Computed values

When SnIn2Cl4 in C2/m, No. 12 is calculated with PET-OMat-S (machine-learned potential), the frequency of the lowest Γ-point optical mode (negative values denote imaginary frequencies) is -38.64 cm^-1.

We ran DFT-PBEsol on ordered Zn2SnS1.5Se1.5 in Cm, No. 8 and found that its frequency of the lowest Γ-point optical mode (negative values denote imaginary frequencies) is 29.13 cm^-1.

When VMnFeGa in F-43m is calculated with DFT-PBEsol, the average DOS within approximately ±0.4 eV of the Fermi level is 0.749 states/eV per atom, the spin polarisation near the Fermi level is -57.46 % and the largest on-site spin moment is 0.806 μB.

We ran rMS-RPBEl on MnMg2Cl6 in C2/m, No. 12 (collinear AFM, moments changing sign from one (001) plane to the next) (remark: doubtful: it includes the strain energy of another functional's geometry) and found that its energy relative to the FM-initialized state is -0.56 meV per Mn atom.

We ran HSEsol on Ni3Mo in R-3m, No. 166 (in the unit cell of MoPd3) and found that its average DOS within approximately ±0.2 eV of the Fermi level is 0.662 states/eV per atom, its spin polarisation near the Fermi level is -17.51 % and its largest on-site spin moment is 0.968 μB.

When wurtzite InSb in P63mc (-2.4% uniaxial strain along [0001]) is calculated with DFT-PBEsol, the average volume per atom is 34 Å³/atom. In experiments on unstrained InSb (F-43m), the volume is 34.12 Å³/atom (diffraction).

We ran OFR2 on Sc2Ti2Ni7Pd5 in I-42m (+3% biaxial strain in the (001) plane) and found that its average DOS within approximately ±0.4 eV of the Fermi level is 0.780 states/eV per atom.

When Ga2CaGeO6 in R-3, No. 148 is calculated with DFT-r2SCAN (remark: doubtful), the hole effective mass (harmonic mean over directions) is 1.647 m_0.

We ran DFT-r2SCAN on Sn3GeSi8 in Cm, No. 8 (under uniaxial strain of -0.75% in the [001] direction) and found that its average volume per atom is 25 Å³/atom.

We ran DFT-r2SCAN on a sheet of As4S3Te3 (+1.5% biaxial strain in its plane) (remark: doubtful) and found that its E_vac − E_CBM is 5.1 eV.

We ran DFT-r2SCAN on Au8Rh in I4/mmm, No. 139 (under uniaxial strain of -3% in the [001] direction) and found that its calculated E_g is 0.0 eV.

We ran PBEsol+U on ordered Mg1.5Zn0.5PbS2Se in P1, No. 1 and found that its hole effective mass (harmonic mean over directions) is 1.078 m_0.